rhombohedral Cu3TeS3Cl (space group R3m, #160), -1.6% biaxial strain in the (0001) plane | SevenNet-0 (machine-learned potential) | cell volume per atom: 20.0 Å^3/atom; vs experiment: unstrained Cu3TeS3Cl (R3m): volume = 20.34 Å³/atom (293 K, diffraction)
orthorhombic InCuNaS3 (space group Imm2, #44) | MACE-MPA-0 (machine-learned potential) | cell volume per atom: 20.4 Å^3/atom
wurtzite CdTe | MACE-MPA-0 (machine-learned potential) | cell volume per atom: 36.9 Å^3/atom; vs experiment: CdTe (F-43m): volume = 34.01 Å³/atom (diffraction)
monoclinic AlGa5N2P4 (space group Cm, #8) | MACE-MPA-0 (machine-learned potential) | cell volume per atom: 17.5 Å^3/atom
orthorhombic SnMg2O4 (space group Pbam, #55) | RPBE | cell volume per atom: 12.1 Å^3/atom
monoclinic AlGaIn4N6 (space group Cm, #8), +1% uniaxial strain along [001] | GFN1-xTB (tight binding) | cell volume per atom: 15.6 Å^3/atom
Li2CaSiO4 (space group P3121), -1.2% uniaxial strain along [0001] | PBEsol | cell volume per atom: 10.6 Å^3/atom; vs experiment: unstrained Li2CaSiO4 (I-42m): volume = 10.33 Å³/atom (diffraction)
monoclinic ordered MnS0.5Se0.5 (space group C2/m, #12), +1.6% uniaxial strain along [001] | PBEsol | cell volume per atom: 17.3 Å^3/atom
delta-TiN | PBEsol | cell volume per atom: 9.4 Å^3/atom; vs experiment: volume = 9.51 Å³/atom (diffraction)
orthorhombic Au2Ag2TeSe (space group Amm2, #38) | PBE | cell volume per atom: 26.3 Å^3/atom
orthorhombic Sn4NbSc (space group F222, #22), +3% biaxial strain in the (010) plane | PBEsol | cell volume per atom: 22.3 Å^3/atom
hexagonal Pb6S5Se (space group P-6m2, #187) | PET-MAD-S 1.6 (machine-learned potential) | cell volume per atom: 33.1 Å^3/atom
hexagonal WSi2 (space group P6/mmm, #191) | PBEsol | cell volume per atom: 13.7 Å^3/atom; vs experiment: WSi2 (I4/mmm): volume = 13.48 Å³/atom (diffraction)
orthorhombic ZnMgH2F2 (space group Cmmm, #65) | PET-MAD-S 1.6+D3(BJ) (machine-learned potential) | cell volume per atom: 10.4 Å^3/atom
SiSe2 (space group P21/c) | LDA | cell volume per atom: 24.7 Å^3/atom; vs experiment: SiSe2 (Ibam): volume = 28.25 Å³/atom (diffraction)
trigonal Cs3Sb2Br9 (space group P-3m1, #164) | MACE-MPA-0+D3(BJ) (machine-learned potential) | cell volume per atom: 37.9 Å^3/atom; vs experiment: volume = 37.80 Å³/atom (diffraction)